Relaxed structures from a DFT study of Sr on Ce's site in CeO2 (Fm-3m)

They can include metastable forms and reference structures, such as a clean host or a free molecule. Learned potentials proposed many of the starting structures, and made any amorphous part.

A periodic cell (Ce19O40Sr, charge -2), relaxed in r2SCAN:
60
Lattice="-2.7188 5.4377 8.1565 8.1565 5.4377 2.7188 -8.1565 5.4377 -2.7188" pbc="T T T"
O -6.711 6.876 -1.272
Sr 0.001 0.001 0
Ce -2.714 2.713 -0.007
Ce -5.441 5.439 -0.006
Ce 0.001 5.439 0.001
Ce -2.714 8.165 -0.005
O -4.084 4.073 1.345
O -1.363 4.095 1.341
O -4.083 6.803 1.345
O -1.363 6.783 1.341
O 1.342 4.095 1.364
O 4.043 4.085 1.375
O -6.798 6.791 1.396
O 1.34 6.782 1.365
O 4.043 6.792 1.373
O -1.446 9.439 1.445
O 1.446 9.439 1.447
O -4.114 9.524 1.358
Ce -0.005 2.712 2.716
Ce -2.719 5.439 2.7
Ce 2.7 5.439 2.721
Ce -5.437 8.158 2.718
Ce -0.006 8.165 2.716
Ce -2.712 10.875 2.715
O -1.372 4.086 4.042
O -4.076 6.791 4.042
O -1.373 6.792 4.043
O -9.427 9.438 3.994
O 1.344 4.074 4.085
O 1.345 6.804 4.085
O 4.044 6.792 4.077
O -6.76 9.523 4.08
O -4.062 9.511 4.073
O -1.345 9.522 4.115
O 1.359 9.524 4.115
O -4.062 12.241 4.073
O -1.344 12.23 4.115
O 6.711 6.877 4.164
Ce -0.005 5.439 5.443
Ce -2.711 8.15 5.443
Ce 2.719 8.157 5.439
Ce -5.418 10.875 5.438
Ce -2.71 13.603 5.442
Ce 0.002 10.876 5.457
O -4.163 6.875 6.711
O -1.272 6.876 6.712
O 1.397 6.791 6.8
O -6.761 9.523 6.784
O -4.058 9.533 6.793
O -1.354 9.532 6.817
O 1.366 9.511 6.814
O 4.082 9.523 6.761
O -6.759 12.23 6.784
O -4.058 12.22 6.793
O -1.353 12.22 6.817
O 1.367 12.241 6.813
Ce -0.003 8.148 8.163
Ce 2.724 10.875 8.164
Ce -0.002 13.603 8.165
O 3.994 9.438 9.429

A periodic cell (Ce19O40Sr), relaxed in r2SCAN with forces of up to 0.18 eV/Å left:
60
Lattice="-2.7188 5.4377 8.1565 8.1565 5.4377 2.7188 -8.1565 5.4377 -2.7188" pbc="T T T"
O -4.07 6.844 -1.34
Ce -2.705 2.695 -0.014
Ce -5.389 5.351 -0.019
Ce 0.021 5.438 0.016
Ce -2.734 8.119 0.028
Sr -0.191 10.666 0.007
O 1.409 1.383 0.738
O -6.803 6.788 1.067
O -4.075 4.06 1.325
O -1.365 4.077 1.33
O 1.377 4.071 1.395
O 4.099 4.179 1.395
O -4.084 6.76 1.362
O 1.346 6.778 1.36
O -4.147 9.505 1.362
O -1.345 6.741 1.461
O -1.509 9.357 1.49
O 1.423 9.426 1.474
Ce -0.088 2.764 2.696
Ce -2.72 5.439 2.735
Ce 2.702 5.461 2.724
Ce -5.434 8.167 2.676
Ce -2.73 10.873 2.724
Ce 0 8.146 2.77
O -1.349 4.099 4.024
O -4.064 6.84 4.033
O -9.439 9.438 3.981
O 1.315 4.067 4.114
O 1.353 6.78 4.076
O 4.054 6.786 4.064
O -4.075 9.53 4.086
O -1.36 9.549 4.107
O 1.366 9.511 4.125
O -6.756 9.554 4.09
O -4.078 12.248 4.089
O -1.355 12.262 4.116
O 6.715 6.843 4.172
O -1.357 6.812 4.354
Ce -2.778 8.228 5.449
Ce 2.742 8.16 5.424
Ce -5.429 10.907 5.447
Ce -0.01 10.902 5.4
Ce -2.723 13.59 5.444
Ce 0.054 5.374 5.466
O -4.134 6.859 6.702
O 4.116 9.546 6.741
O 1.359 12.285 6.683
O 1.377 6.856 6.773
O -6.758 9.545 6.78
O -4.055 9.53 6.793
O -1.303 9.524 6.778
O 1.44 9.607 6.787
O -4.068 12.184 6.85
O -1.358 12.209 6.818
O -1.314 6.825 7.389
Ce 2.766 10.932 8.132
Ce -0.014 13.599 8.148
Ce 0.187 8.357 8.158
O 3.949 9.362 9.377
O 1.335 12.277 9.478

A periodic cell (Ce19O40Sr, charge +2), relaxed in r2SCAN with forces of up to 0.72 eV/Å left:
60
Lattice="-2.7188 5.4377 8.1565 8.1565 5.4377 2.7188 -8.1565 5.4377 -2.7188" pbc="T T T"
O -4.148 6.849 -1.343
Ce -2.677 2.697 -0.021
Ce -5.382 5.329 0.029
Ce 0.019 5.438 0.015
Ce -2.75 8.108 0.034
Sr -0.217 10.606 0.013
O 1.398 1.36 0.694
O -6.814 6.777 1.092
O -4.063 4.042 1.343
O -1.357 4.076 1.328
O 1.379 4.035 1.386
O 4.11 4.2 1.393
O -4.079 6.744 1.362
O 1.362 6.784 1.363
O -4.161 9.498 1.353
O -1.334 6.737 1.455
O -1.539 9.335 1.493
O 1.423 9.459 1.464
Ce -0.093 2.768 2.725
Ce -2.712 5.446 2.744
Ce 2.717 5.468 2.718
Ce -5.447 8.159 2.666
Ce -2.739 10.872 2.718
Ce 0 8.131 2.776
O -1.35 4.095 4.037
O -4.071 6.862 4.038
O -9.441 9.472 3.992
O 1.309 4.066 4.101
O 1.374 6.772 4.083
O 4.085 6.779 4.063
O 1.372 9.497 4.124
O -6.758 9.562 4.093
O -4.081 9.551 4.069
O -1.354 9.56 4.101
O -4.107 12.26 4.088
O -1.381 12.268 4.109
O 6.776 6.834 4.158
O -1.349 6.818 4.326
Ce 0.059 5.369 5.432
Ce 2.753 8.162 5.426
Ce -2.78 8.252 5.406
Ce -5.453 10.909 5.45
Ce -0.005 10.914 5.394
Ce -2.742 13.586 5.446
O -4.051 6.861 6.714
O 4.121 9.56 6.747
O 1.352 12.295 6.687
O 1.311 6.862 6.787
O -4.054 9.531 6.784
O -1.306 9.486 6.781
O -6.755 9.554 6.791
O 1.452 9.63 6.786
O -1.368 12.209 6.813
O -4.1 12.178 6.853
O -1.313 6.781 7.452
Ce 2.782 10.949 8.128
Ce -0.003 13.601 8.147
Ce 0.211 8.424 8.156
O 3.934 9.346 9.377
O 1.379 12.29 9.471

A periodic cell (Ce19O40Sr, charge -1, atomic moments summing to 0.9 μB), relaxed in r2SCAN:
60
Lattice="-2.7188 5.4377 8.1565 8.1565 5.4377 2.7188 -8.1565 5.4377 -2.7188" pbc="T T T"
O -6.709 6.874 -1.271
Sr 0.001 0.001 0
Ce -2.716 2.716 -0.005
Ce -5.436 5.439 -0.002
Ce 0.001 5.439 0.001
Ce -2.716 8.162 -0.005
O -4.081 4.074 1.347
O -1.36 4.094 1.342
O -4.08 6.804 1.348
O -1.36 6.784 1.341
O 1.342 4.093 1.361
O 4.044 4.084 1.375
O -6.797 6.791 1.392
O 1.342 6.784 1.362
O 4.045 6.793 1.374
O -1.446 9.441 1.447
O 1.448 9.441 1.448
O -4.109 9.523 1.358
Ce -0.004 2.716 2.718
Ce -2.719 5.438 2.702
Ce 2.702 5.439 2.721
Ce -5.437 8.157 2.719
Ce -0.005 8.162 2.717
Ce -2.715 10.876 2.721
O -1.372 4.084 4.044
O -4.075 6.792 4.046
O -1.373 6.792 4.045
O -9.427 9.44 3.992
O 1.348 4.074 4.083
O 1.348 6.804 4.082
O 4.046 6.791 4.077
O -6.763 9.523 4.081
O -4.065 9.51 4.076
O -1.344 9.522 4.114
O 1.358 9.523 4.112
O -4.065 12.241 4.075
O -1.344 12.23 4.114
O 6.711 6.875 4.166
Ce -0.002 5.438 5.438
Ce -2.712 8.153 5.441
Ce 2.721 8.157 5.439
Ce -5.419 10.876 5.437
Ce -2.713 13.599 5.44
Ce 0.002 10.876 5.456
O -4.165 6.873 6.71
O -1.271 6.874 6.71
O 1.392 6.792 6.8
O -6.762 9.522 6.784
O -4.059 9.531 6.796
O -1.357 9.53 6.817
O 1.363 9.51 6.81
O 4.081 9.523 6.765
O -6.761 12.23 6.783
O -4.059 12.221 6.796
O -1.357 12.221 6.816
O 1.364 12.241 6.81
Ce -0.001 8.153 8.163
Ce 2.719 10.875 8.16
Ce -0.001 13.599 8.162
O 3.992 9.441 9.428

A periodic cell (Ce19O40Sr, charge +1, atomic moments summing to 0.9 μB), relaxed in r2SCAN with forces of up to 0.34 eV/Å left:
60
Lattice="-2.7188 5.4377 8.1565 8.1565 5.4377 2.7188 -8.1565 5.4377 -2.7188" pbc="T T T"
O -4.136 6.854 -1.34
Ce -2.678 2.702 -0.014
Ce -5.381 5.334 0.028
Ce 0.02 5.438 0.017
Ce -2.744 8.109 0.036
Sr -0.221 10.617 0.015
O 1.385 1.373 0.683
O -6.808 6.784 1.079
O -4.065 4.052 1.338
O -1.354 4.079 1.331
O 1.39 4.038 1.385
O 4.117 4.207 1.395
O -4.075 6.753 1.366
O 1.367 6.782 1.362
O -4.152 9.506 1.353
O -1.332 6.737 1.466
O -1.527 9.337 1.5
O 1.428 9.461 1.475
Ce -0.092 2.774 2.73
Ce -2.707 5.445 2.742
Ce 2.724 5.472 2.72
Ce -5.436 8.177 2.672
Ce -2.729 10.883 2.717
Ce 0.007 8.146 2.769
O -1.345 4.105 4.033
O -4.065 6.862 4.03
O -9.435 9.473 3.991
O 1.322 4.074 4.103
O 1.381 6.781 4.071
O 4.085 6.787 4.064
O 1.372 9.501 4.139
O -6.752 9.567 4.089
O -4.073 9.555 4.072
O -1.35 9.575 4.1
O -4.106 12.261 4.094
O -1.374 12.275 4.123
O 6.772 6.84 4.167
O -1.345 6.824 4.354
Ce 0.07 5.371 5.432
Ce 2.753 8.163 5.43
Ce -2.78 8.262 5.404
Ce -0.007 10.918 5.399
Ce -5.446 10.91 5.45
Ce -2.735 13.597 5.453
O -4.063 6.861 6.707
O 4.131 9.562 6.745
O 1.356 12.306 6.676
O 1.32 6.875 6.782
O -4.051 9.537 6.785
O -1.293 9.486 6.783
O -6.752 9.555 6.789
O 1.463 9.638 6.793
O -1.366 12.209 6.821
O -4.095 12.179 6.862
O -1.328 6.802 7.481
Ce 2.794 10.961 8.13
Ce -0.004 13.613 8.147
Ce 0.23 8.419 8.159
O 3.939 9.348 9.37
O 1.376 12.299 9.471

A periodic cell (Ce19O40Sr), relaxed in r2SCAN with forces of up to 0.19 eV/Å left:
60
Lattice="-2.7188 5.4377 8.1565 8.1565 5.4377 2.7188 -8.1565 5.4377 -2.7188" pbc="T T T"
O -6.671 6.896 -1.43
O -4.047 4.116 -1.348
O -3.999 6.847 -1.322
Ce -2.711 2.722 0.029
Ce -5.413 5.437 -0.008
Ce 0.036 5.455 0.081
Ce -2.651 8.187 0.063
O -6.779 6.737 1.337
O -4.07 4.06 1.382
O -1.344 4.078 1.354
O 1.387 4.127 1.408
O 4.093 4.108 1.403
O -4.041 6.762 1.364
O 1.379 6.817 1.386
O 4.078 6.802 1.394
O -4.032 9.508 1.383
O -1.359 9.453 1.438
O 1.455 9.466 1.48
O -1.319 6.771 1.629
Ce 0.018 2.67 2.693
Ce -2.73 5.365 2.733
Ce 2.763 5.45 2.743
Ce -5.373 8.087 2.707
Ce 0.083 8.225 2.744
Ce -2.672 10.896 2.723
O -1.292 4.066 4.048
O -9.351 9.398 4.042
O 1.452 3.972 4.078
O 1.384 6.736 4.098
O -4.024 6.829 4.054
O 4.076 6.792 4.123
O -6.68 9.448 4.112
O -1.355 9.529 4.119
O -4.084 9.595 4.076
O -1.333 12.228 4.138
O -4.082 12.278 4.149
O 6.754 6.858 4.17
O 1.378 9.486 4.157
O -1.339 6.779 4.53
Ce 0.216 5.203 5.442
Ce 2.728 8.136 5.475
Ce -2.888 8.364 5.454
Ce -5.437 10.943 5.496
Ce 0.014 10.86 5.476
Ce -2.677 13.594 5.485
O -1.438 6.68 6.016
O -4.145 6.957 6.755
O 4.119 9.535 6.781
O -4.096 9.633 6.831
O -1.32 12.16 6.843
O 1.405 12.2 6.8
O 1.305 6.751 6.855
O -1.37 9.428 6.875
O 1.397 9.497 6.856
O -4.009 12.267 6.933
Sr -2.696 5.431 8.121
Ce 0.09 8.234 8.248
Ce 2.771 10.896 8.188
Ce 0.037 13.574 8.194
O 4.036 9.47 9.43

A periodic cell (Ce19O40Sr, charge +2), relaxed in r2SCAN with forces of up to 0.61 eV/Å left:
60
Lattice="-2.7188 5.4377 8.1565 8.1565 5.4377 2.7188 -8.1565 5.4377 -2.7188" pbc="T T T"
O -6.676 6.898 -1.406
O -3.998 6.86 -1.327
Ce -2.715 2.715 0.03
Ce -5.418 5.443 -0.015
Ce 0.039 5.464 0.082
Ce -2.646 8.185 0.06
O -1.347 4.071 1.347
O -6.785 6.738 1.337
O -4.074 4.041 1.366
O 1.385 4.134 1.412
O 4.097 4.118 1.41
O -4.041 6.747 1.353
O 1.391 6.822 1.383
O 4.091 6.813 1.385
O -4.029 9.5 1.378
O -1.359 9.459 1.442
O 1.457 9.467 1.468
O -1.308 6.767 1.623
Ce 0.013 2.666 2.688
Ce -2.742 5.346 2.688
Ce 2.76 5.451 2.741
Ce -5.355 8.074 2.7
Ce 0.092 8.236 2.709
Ce -2.687 10.896 2.72
O -1.29 4.106 4.044
O -3.961 6.829 4.049
O -9.358 9.415 4.026
O 1.468 3.959 4.076
O 1.335 6.736 4.092
O 4.061 6.778 4.114
O -6.675 9.429 4.11
O -1.35 9.503 4.124
O -4.093 9.606 4.076
O -1.343 12.23 4.13
O -4.102 12.284 4.145
O 6.741 6.855 4.161
O 1.375 9.488 4.154
O -1.338 6.792 4.7
Ce 0.241 5.163 5.45
Sr -10.855 10.864 5.422
Ce 2.711 8.135 5.475
Ce -2.915 8.409 5.466
Ce 0.02 10.86 5.473
Ce -5.447 10.951 5.497
Ce -2.686 13.591 5.476
O -1.402 6.71 6.11
O -4.117 6.934 6.731
O 1.275 6.751 6.842
O 4.116 9.531 6.767
O -6.77 9.555 6.804
O -4.112 9.641 6.839
O -1.312 12.168 6.838
O 1.431 12.189 6.794
O -1.373 9.428 6.867
O 1.392 9.49 6.853
O -4.008 12.27 6.929
Ce 2.782 10.889 8.168
Ce 0.046 13.564 8.189
Ce 0.08 8.24 8.263
O 4.039 9.466 9.421

A periodic cell (Ce19O40Sr, charge +1, atomic moments summing to 0.9 μB), relaxed in r2SCAN with forces of up to 0.36 eV/Å left:
60
Lattice="-2.7188 5.4377 8.1565 8.1565 5.4377 2.7188 -8.1565 5.4377 -2.7188" pbc="T T T"
O -6.677 6.908 -1.424
O -3.997 6.853 -1.327
Ce -2.714 2.713 0.026
Ce -5.421 5.436 -0.02
Ce 0.041 5.463 0.078
Ce -2.654 8.194 0.056
O -1.346 4.069 1.341
O -6.784 6.729 1.33
O -4.048 6.749 1.348
O -4.077 4.042 1.361
O 1.382 4.141 1.412
O 4.095 4.123 1.408
O 1.394 6.822 1.372
O 4.094 6.805 1.391
O -4.027 9.496 1.382
O -1.368 9.451 1.429
O 1.459 9.465 1.466
O -1.313 6.765 1.643
Ce 0.015 2.667 2.683
Ce -2.75 5.333 2.679
Ce 2.757 5.447 2.741
Ce -5.353 8.071 2.699
Ce 0.092 8.242 2.701
Ce -2.684 10.896 2.718
O -1.291 4.11 4.037
O -3.942 6.834 4.038
O -9.355 9.406 4.023
O 1.469 3.949 4.077
O 1.317 6.728 4.093
O 4.042 6.779 4.118
O -6.674 9.419 4.113
O -1.357 9.496 4.117
O 1.378 9.485 4.147
O -4.09 9.613 4.076
O -1.341 12.232 4.128
O 6.731 6.857 4.172
O -4.103 12.287 4.152
O -1.326 6.793 4.774
Ce 0.248 5.145 5.454
Ce 2.712 8.131 5.469
Ce -2.92 8.414 5.471
Ce 0.022 10.862 5.465
Ce -5.45 10.957 5.495
Ce -2.685 13.592 5.473
O -1.38 6.733 6.138
O -4.119 6.957 6.735
O 1.278 6.745 6.847
O 1.393 9.489 6.844
O 4.107 9.529 6.763
O -6.773 9.555 6.801
O -4.117 9.654 6.834
O -1.301 12.163 6.833
O 1.443 12.182 6.789
O -1.37 9.433 6.871
O -4.004 12.281 6.939
Sr -2.707 16.296 8.145
Ce 2.784 10.885 8.176
Ce 0.046 13.568 8.187
Ce 0.092 8.248 8.267
O 4.037 9.469 9.41

A periodic cell (Ce19O40Sr, charge +2), relaxed in r2SCAN with forces of up to 0.38 eV/Å left:
60
Lattice="-2.7188 5.4377 8.1565 8.1565 5.4377 2.7188 -8.1565 5.4377 -2.7188" pbc="T T T"
Sr -8.125 5.433 -2.698
O -6.68 6.863 -1.401
O -4.054 4.112 -1.333
O -4.017 6.832 -1.318
Ce -2.723 2.746 0.029
Ce -5.435 5.427 -0.008
Ce 0.028 5.431 0.027
Ce -2.699 8.116 0.033
O 1.371 4.068 1.307
O -4.034 6.785 1.348
O 4.077 4.044 1.374
O -4.087 4.11 1.424
O -1.352 4.102 1.361
O -6.785 6.735 1.354
O 1.45 6.714 1.366
O 4.116 6.766 1.389
O -3.983 9.544 1.355
O 1.465 9.385 1.464
O -1.283 6.799 1.559
O -1.311 9.536 1.964
Ce 0.01 2.676 2.678
Ce -2.714 5.382 2.729
Ce 2.79 5.377 2.708
Ce 0.295 8.009 2.747
Ce -5.357 8.111 2.696
Ce -2.86 11.114 2.741
O -1.446 9.365 3.447
O 1.462 3.947 4.046
O -1.289 4.093 4.048
O -4.005 6.849 4.045
O 1.431 6.662 4.104
O 4.019 6.868 4.106
O -9.356 9.416 4.056
O -6.675 9.444 4.1
O -4.083 9.655 4.108
O 6.707 6.883 4.159
O 1.329 9.462 4.175
O -1.375 12.191 4.166
O -4.129 12.361 4.16
O -1.24 6.917 4.661
Ce 0.204 5.191 5.455
Ce 2.698 8.204 5.513
Ce -2.952 8.301 5.453
Ce -5.455 10.934 5.502
Ce 0.062 10.933 5.496
Ce -2.667 13.632 5.537
O -1.411 6.704 6.126
O -1.367 9.483 6.639
O -4.124 6.936 6.756
O -4.108 9.599 6.839
O 1.424 12.207 6.79
O 1.298 6.768 6.853
O 1.385 9.53 6.87
O 4.131 9.575 6.86
O -4.027 12.24 6.899
O -1.308 12.195 6.854
Ce 0.047 8.194 8.187
Ce 2.783 10.887 8.223
Ce 0.065 13.57 8.184
O 4.02 9.444 9.61

A periodic cell (Ce38O78Sr, charge -2), relaxed in r2SCAN:
117
Lattice="-8.1565 5.4377 8.1565 -8.1565 -8.1565 5.4377 8.1565 5.4377 8.1565" pbc="T T T"
Sr 0 0 0
O -1.444 -1.446 1.44
Ce -2.71 0 2.711
O -4.076 -4.078 4.075
O -4.079 -1.362 4.081
O -1.353 -1.358 4.107
O 1.357 1.35 4.117
O -4.079 1.363 4.078
O -1.356 1.351 4.118
Ce -5.445 -5.446 5.438
Ce -2.717 -2.715 5.431
Ce -5.439 0.006 5.441
Ce -0.001 0 5.445
Ce -2.717 2.715 5.441
Ce 2.718 2.716 5.442
O -6.713 3.998 6.711
O -4.077 -4.075 6.8
O -6.802 -4.05 6.795
O -6.791 -1.359 6.798
O -4.078 -1.36 6.797
O -1.365 -1.359 6.798
O -6.802 1.33 6.798
O -4.077 1.357 6.795
O -1.361 1.361 6.82
O 1.362 1.361 6.82
O -4.043 4.082 6.802
O -1.348 4.075 6.797
O 1.347 4.074 6.796
O 4.044 4.082 6.803
O -6.712 -6.716 6.884
Ce -8.156 -5.453 8.15
Ce -5.438 -2.725 8.153
Ce -8.157 -0.008 8.156
Ce -2.718 -0.003 8.163
Ce -5.445 2.727 8.156
Ce 0 2.717 8.165
Ce -2.712 5.438 8.157
Ce 2.713 5.437 8.156
O -9.519 -4.086 9.518
O -6.793 -4.086 9.518
O -4.079 -4.081 9.515
O -9.518 -1.382 9.518
O -6.794 -1.382 9.517
O -4.079 -1.357 9.514
O -1.353 -1.361 9.487
O -9.512 1.32 9.506
O -6.801 1.32 9.507
O -4.076 1.359 9.519
O -1.363 1.362 9.524
O 1.363 1.361 9.523
O -4.044 4.083 9.512
O -1.347 4.078 9.52
O 1.348 4.078 9.52
O 4.044 4.084 9.512
O -6.712 3.992 9.596
Ce -8.156 -2.727 10.873
Ce -2.711 -2.718 10.884
Ce -10.874 -0.004 10.872
Ce -5.438 -0.004 10.872
Ce 0 -0.006 10.891
Ce -8.156 2.725 10.86
Ce -2.718 2.723 10.879
Ce 2.718 2.723 10.879
Ce -5.445 5.438 10.866
Ce 0 5.446 10.877
O -12.2 -1.365 12.239
O -9.504 -1.359 12.231
O -6.809 -1.358 12.231
O -4.112 -1.365 12.239
O -1.444 -1.273 12.155
O -9.519 1.357 12.227
O -6.793 1.357 12.227
O -4.08 1.36 12.232
O -1.355 1.399 12.244
O 1.356 1.399 12.245
O -4.077 4.076 12.237
O -1.362 4.101 12.234
O 1.362 4.101 12.233
O -4.077 6.8 12.236
O -1.363 6.805 12.232
O 1.363 6.805 12.233
O -6.802 4.08 12.264
Ce -8.156 0.002 13.586
Ce -2.711 -0.008 13.595
Ce -5.438 2.722 13.588
Ce 0 2.726 13.595
Ce -2.717 5.444 13.598
Ce 0 8.172 13.6
O -12.2 -1.363 14.948
O -4.113 -1.363 14.949
O -9.518 1.358 14.931
O -6.795 1.359 14.931
O -1.443 9.436 14.867
O -9.503 -1.355 14.955
O -6.808 -1.356 14.954
O -1.443 -1.279 15.04
O -4.079 1.362 14.956
O -1.354 1.389 14.953
O -6.791 4.079 14.953
O -4.078 4.079 14.954
O -1.364 4.078 14.953
O -4.079 6.794 14.951
O -1.354 6.769 14.956
Ce -10.874 0.003 16.309
Ce -5.439 0.004 16.31
Ce -8.156 2.719 16.306
Ce -2.717 2.713 16.31
Ce -5.438 5.434 16.319
Ce -2.711 8.165 16.313
O -9.513 1.369 17.634
O -6.8 1.369 17.633
O -6.803 4.077 17.644
O -4.077 1.357 17.673
O -4.077 4.081 17.669
O -4.08 6.797 17.676
Ce -5.446 2.719 19.04
O -6.712 4.165 20.31

A periodic cell (Ce38O78Sr), relaxed in r2SCAN:
117
Lattice="-8.1565 5.4377 8.1565 -8.1565 -8.1565 5.4377 8.1565 5.4377 8.1565" pbc="T T T"
O -1.427 -1.435 1.418
Ce -2.701 -0.01 2.708
O 1.37 1.356 4.036
O -4.08 -4.091 4.082
O -4.077 -1.388 4.074
O -1.343 -1.357 4.101
O -4.057 1.322 4.077
O -1.318 1.334 4.12
Ce -2.699 -2.704 5.424
Ce -5.424 -0.004 5.439
Ce -2.639 2.655 5.429
Ce 2.738 2.735 5.422
Ce -5.371 -5.375 5.492
Ce 0.022 -0.004 5.465
O -6.69 -6.693 6.705
O -4.065 -4.071 6.797
O -6.77 -4.025 6.805
O -4.067 -1.365 6.795
O -1.351 -1.377 6.785
O -6.785 -1.347 6.8
O -6.787 1.334 6.805
O -4.057 1.328 6.794
O -1.321 1.34 6.813
O 1.406 1.365 6.773
O -6.637 3.988 6.753
O -3.95 4.01 6.806
O -1.3 4.071 6.789
O 1.379 4.08 6.788
O 4.071 4.098 6.799
Ce -8.142 -5.447 8.123
Ce -2.741 -0.002 8.142
Ce 0.021 2.754 8.138
Ce -5.432 -2.705 8.171
Ce -8.15 0.007 8.163
Ce -5.442 2.702 8.182
Ce 2.721 5.434 8.153
O -9.471 -4.095 9.498
O -6.767 -4.081 9.515
O -4.051 -4.063 9.519
O -9.511 -1.378 9.518
O -6.788 -1.37 9.52
O -4.072 -1.341 9.519
O -1.348 -1.305 9.471
O -9.528 1.321 9.521
O -6.818 1.335 9.518
O -4.108 1.377 9.53
O -1.438 1.449 9.496
O 1.321 1.37 9.487
O -4.06 4.121 9.509
O -1.35 4.119 9.517
O 1.353 4.079 9.52
O 4.048 4.065 9.514
O -6.721 4.013 9.651
Ce -8.143 -2.728 10.863
Ce -2.71 -2.697 10.891
Ce -10.869 -0.017 10.874
Ce -5.445 0.012 10.889
Ce -0.212 0.203 10.862
Ce -8.156 2.727 10.88
Ce 2.711 2.72 10.875
Ce -2.775 2.793 10.886
Ce -5.445 5.458 10.862
Ce 0.004 5.452 10.877
O -9.541 -1.359 12.228
O -6.821 -1.355 12.234
O -4.116 -1.356 12.241
O -1.453 -1.199 12.178
O -9.528 1.351 12.233
O -6.8 1.367 12.239
O -1.417 1.488 12.242
O -4.088 4.102 12.232
O -1.361 4.146 12.237
O 1.367 4.057 12.229
O -4.065 6.814 12.246
O -1.343 6.837 12.243
O 1.378 6.79 12.238
O -12.295 -1.409 12.262
O 1.317 1.299 12.257
O -4.108 1.384 12.251
O -6.791 4.087 12.373
Ce -10.844 -2.707 13.609
Ce -8.152 0.005 13.582
Ce -2.733 0.004 13.609
Ce -5.431 2.72 13.623
Ce 0.014 2.75 13.61
Ce -2.7 5.464 13.596
Ce 0.027 8.165 13.615
O -4.105 -1.367 14.946
O -6.806 1.358 14.934
O -1.334 1.394 14.939
O -4.063 4.109 14.943
O -1.42 9.456 14.852
O -6.797 -1.357 14.953
O -12.175 -1.331 14.971
O -9.491 -1.341 14.958
O -1.431 -1.277 15.043
O -9.508 1.365 14.951
O -4.078 1.373 14.965
O -1.349 4.086 14.952
O -4.057 6.811 14.973
O -1.334 6.789 14.962
O -6.777 4.083 15.21
Ce -10.858 0.004 16.326
Ce -5.431 -0.036 16.292
Ce -8.196 2.672 16.314
Ce -2.677 2.72 16.293
Ce -5.367 5.497 16.31
Ce -2.69 8.181 16.316
O -9.483 1.392 17.641
O -6.739 1.358 17.63
O -4.06 4.03 17.648
O -3.987 1.273 17.651
O -4.092 6.777 17.689
O -6.79 4.078 18.107
Ce -5.23 2.498 19.02
O -6.896 3.974 19.585
Sr -8.169 2.705 21.722

A periodic cell (Ce38O78Sr, charge +2), relaxed in r2SCAN:
117
Lattice="-8.1565 5.4377 8.1565 -8.1565 -8.1565 5.4377 8.1565 5.4377 8.1565" pbc="T T T"
O -1.342 -1.349 1.922
Ce -2.911 0.21 2.696
O -1.426 -1.427 3.405
O 1.344 1.336 4.029
O -4.074 -4.075 4.065
O -4.093 -1.326 4.099
O -1.384 1.294 4.126
O -4.149 1.411 4.082
Ce -2.782 -2.767 5.422
Ce -5.461 0.001 5.449
Ce -2.643 2.685 5.443
Ce 2.731 2.737 5.415
Ce -5.4 -5.394 5.467
Ce 0.077 0.064 5.468
O -1.354 -1.374 6.484
O -6.712 -6.708 6.717
O -6.649 3.987 6.748
O -4.091 -4.085 6.762
O -6.792 -4.048 6.793
O -6.796 -1.355 6.794
O -4.074 -1.392 6.808
O -6.803 1.331 6.81
O -4.049 1.317 6.779
O -1.302 1.349 6.817
O 1.408 1.359 6.756
O -3.957 4.01 6.81
O -1.311 4.077 6.786
O 1.369 4.068 6.783
O 4.057 4.072 6.778
Ce -8.161 -5.441 8.111
Ce -8.159 -0.024 8.145
Ce -2.741 0.003 8.11
Ce 0.014 2.761 8.144
Ce -5.445 -2.724 8.163
Ce -5.414 2.693 8.161
Ce -2.692 5.452 8.177
O -1.317 -1.299 9.35
O -9.479 -4.108 9.493
O -6.78 -4.11 9.502
O -4.059 -4.071 9.505
O -9.511 -1.366 9.52
O -6.775 -1.413 9.512
O -4.039 -1.364 9.522
O -6.747 1.247 9.505
O -9.485 1.362 9.511
O -4.077 1.358 9.505
O -1.431 1.445 9.491
O 1.33 1.383 9.479
O -4.058 4.117 9.505
O -1.343 4.119 9.514
O 1.371 4.087 9.521
O 4.091 4.119 9.489
O -6.702 3.942 9.626
Ce -5.446 5.445 10.848
Ce -8.14 -2.734 10.859
Ce -2.708 -2.715 10.901
Ce -5.382 -0.059 10.875
Ce -10.855 -0.019 10.874
Ce -0.205 0.207 10.852
Ce -7.947 2.522 10.882
Ce 2.702 2.746 10.873
Ce -2.773 2.787 10.872
Ce -0.016 5.46 10.887
O -1.452 -1.21 12.123
O -9.536 -1.355 12.227
O -6.816 -1.39 12.232
O -4.098 -1.388 12.239
O 1.331 1.338 12.241
O -4.076 1.371 12.239
O -1.405 1.483 12.235
O -4.122 4.092 12.225
O -1.381 4.142 12.235
O 1.357 4.078 12.226
O -4.091 6.8 12.247
O -1.371 6.839 12.248
O -12.269 -1.394 12.261
O -6.722 1.285 12.252
O -9.48 1.35 12.275
O 1.328 6.821 12.251
O -6.855 4.025 12.395
Ce -5.466 -2.723 13.57
Sr 0 -2.716 13.591
Ce -8.169 -0.028 13.603
Ce -2.738 0.036 13.581
Ce -5.416 2.726 13.636
Ce 0.005 2.746 13.601
Ce -2.709 5.453 13.588
Ce 0.01 8.165 13.637
O -4.194 -1.282 14.93
O -6.849 1.383 14.931
O -1.348 1.395 14.934
O -4.08 4.119 14.941
O -12.209 -1.343 14.974
O -9.523 -1.34 14.964
O -6.844 -1.346 14.961
O -1.5 -1.259 15.002
O -9.558 1.371 14.998
O -4.103 1.41 14.963
O -1.358 4.079 14.951
O -4.06 6.813 14.99
O -1.359 6.774 14.958
O -1.441 9.434 15.027
O -6.8 4.104 15.252
Ce -10.88 -0.008 16.337
Ce -5.51 0.037 16.301
Ce -8.221 2.668 16.291
Ce -2.691 2.723 16.294
Ce -5.372 5.492 16.329
Ce -2.747 8.127 16.29
O -6.769 1.409 17.623
O -4.002 1.315 17.658
O -9.494 1.394 17.721
O -4.057 4.056 17.652
O -4.078 6.803 17.687
O -6.759 4.122 18.232
Ce -5.24 2.516 19.038
O -6.854 4.031 19.714
